Computed values

formula, symmetry, system, method, remark, volume [Å^3/atom], observed
orthorhombic InTeS, "Cmcm, No. 63", under 4.5 GPa, DFT (r2SCAN), -, 24.6, -
monoclinic TiMgO3, "C2/m, No. 12", -, DFT (r2SCAN), -, 11.5, TiMgO3 (R-3): volume = 10.25 Å³/atom (diffraction)
tetragonal CoFe3S4, "I-42m, No. 121", -, HSE06+D3(BJ), -, 14.6, -
orthorhombic PdNi5Ti2, "C222, No. 21", -, DFT-PBEsol, doubtful: it relaxed to a cell whose proportions differ from the given one's by over 8%, 11.9, -
monoclinic As2Se3, "C2/m, No. 12", -1.5% [010] uniaxial strain, r2SCAN+D3(BJ), -, 24.0, unstrained As2Se3 (C2/m): volume = 23.13 Å³/atom (diffraction)
cubic Cu3ZnO4, "Pm-3m, No. 221", -, HSE06+D3(BJ), -, 9.1, -
MgLa2SnO6, R-3, +2.4% uniaxial strain along [0001], DFT (r2SCAN), -, 13.1, -
HfAuGa, F-43m, -, DFT-PBEsol, -, 19.8, -
tetragonal SiO2, "I-42d, No. 122", +1% [110] uniaxial strain, PET-MAD-S 1.6+D3(BJ) (machine-learned potential), -, 14.7, unstrained SiO2 (P3221): volume = 12.56 Å³/atom (diffraction)
trigonal AlPGeS, "P3m1, No. 156", -, r2SCAN+rVV10, -, 22.0, -
Ba2LaBiO6, C2/m, -, PBEsol+D3, -, 16.8, -
hexagonal SnPdZr, "P63/mmc, No. 194", -, DFT (r2SCAN), -, 19.3, SnPdZr (F-43m): volume = 21.05 Å³/atom (diffraction)
hexagonal InTa4C2P, "P-6m2, No. 187", -, MACE-MPA-0 (machine-learned potential), -, 14.6, -
monoclinic Ta2TiBaO8, "C2/m, No. 12", -, SevenNet-l3i5+D3(BJ) (machine-learned potential), -, 16.7, -
tetragonal NiCoHfSi2, "I-4m2, No. 119", -, HSE12, -, 13.5, -
tetragonal ordered Mg2Sn0.5Si0.5O4, "I-4, No. 82", -, DFT (r2SCAN), -, 12.5, -
tetragonal VSc2PO8, "I-4m2, No. 119", -, PET-MAD-S 1.6 (machine-learned potential), -, 11.1, -
chalcopyrite AlAgS2, -, -, DFT (r2SCAN), -, 21.2, volume = 20.80 Å³/atom (diffraction)
hexagonal Zr5C2N3, "P-6m2, No. 187", -, optB86b-vdW, -, 12.7, -
tetragonal AgCu2Nb, "P4/mmm, No. 123", -, PET-OMAD-S (machine-learned potential), -, 14.3, -
Au2Ag8InSn, Cm, -, DFT (r2SCAN), -, 18.3, -
triclinic ordered BeZn1.5Cd0.5Se2Te, "P1, No. 1", -, DFT (r2SCAN), -, 23.5, -
Na2AsH, I4mm, -, MS2, -, 21.6, -
tetragonal Hf2GeN4, "I-42d, No. 122", +2.4% [001] uniaxial strain, PET-OMAD-S+D3(BJ) (machine-learned potential), -, 12.4, -